Simulation summary

Task: estimate the GGA-PBEsol result for AsGa3Sb2 [Imm2] (+2.4% biaxial strain in the (001) plane).
Answer: E(ε) − E(0) 7.736 meV per atom and half-trace of the in-plane stress tensor (compression negative) 1.967 GPa

Task: estimate the r2SCAN+SOC result for NiAs-type molybdenum mononitride.
Answer: mean atomic volume 10.0 Å³/atom
Experimentally, MoN (P63mc) has a volume of 10.01 Å³/atom (diffraction).

Task: estimate the r2SCAN+D3(BJ) result for S3Se3Sn2Ti [P3m1] (-0.8% biaxial strain in the (0001) plane).
Answer: E(ε) − E(0) 1.543 meV per atom and half-trace of the in-plane stress tensor (compression negative) -1.215 GPa

Q: What does HSE06@PBE give for silver tantalate [Pm-3m]?
A: The calculated smallest direct gap is 4.190 eV.

Task: estimate the GGA-PBEsol result for C6Zn [P6/mmm].
Answer: mean atomic volume 15.2 Å³/atom

Task: estimate the r²SCAN result for Ba2Cd3Fe7O14 [C2/m].
Answer: net magnetic moment μ 0.00 μB/atom

Q: What does r²SCAN give for vacancy-ordered double perovskite caesium hafnium chloride?
A: The mean atomic volume is 31.6 Å³/atom.

Task: estimate the MACE-MPA-0 (machine-learned potential) result for AsO6PbSb [P-31c] (+2.4% biaxial strain in the (0001) plane, other dimensions held).
Answer: E(ε) − E(0) 16.01 meV per atom and half-trace of the in-plane stress tensor (compression negative) 7.173 GPa

Q: What does GGA-PBEsol give for ZrBi [P63/mmc]?
A: The D_calc is 9.605 g/cc, the nearest-neighbor distance averaged over all atoms is 2.935 Å, the a-axis length is 4.179 Å, the lattice parameter c is 13.73 Å and the average Bi-site bond length (6 nearest neighbors) is 2.962 Å.

Task: estimate the PW91 result for a sheet of Se4SnZr (on the lattice of ZrSnS4).
Answer: vacuum work function 5.66 eV

Q: What does GFN1-xTB (tight binding) give for AsGa3In3P5 [P3m1] (+1.5% shear strain between [1-100] and [0001])?
A: The E(ε) − E(0) is 0.359 meV per atom and the σ_shear is 0.309 GPa.

Task: estimate the PET-OMAD-S+D3(BJ) (machine-learned potential) result for In4S3Se [P1] (+0.75% biaxial strain in the (001) plane).
Answer: mean atomic volume 22.2 Å³/atom

Task: estimate the GGA-PBE result for Ag4Sb2Sr [R-3m].
Answer: density of states within about 0.2 eV of the Fermi energy 0.145 states/eV per atom

Task: estimate the LDA result for Ta2O5 [C2/m].
Answer: a-axis length 7.074 Å, b lattice parameter 7.545 Å, lattice parameter c 3.778 Å, D_calc 7.988 g/cc, nearest-neighbor distance averaged over all atoms 1.911 Å and conventional unit-cell parameter β 114.3 degrees
Measurements on Ta2O5 (orthorhombic) find a density of 8.02 g/cm³ (theoretical density).

Task: estimate the GGA-PBEsol result for Ge3N8Si2Sn [Pm].
Answer: shortest bond length from Si to its first coordination sphere 1.702 Å and maximum distance from Si to its first-shell neighbors 1.805 Å

Q: What does GGA-PBE give for In4MgO8Zn [F-43m] (remark: without LO-TO splitting)?
A: The top zone-centre optical mode is 560 cm-1.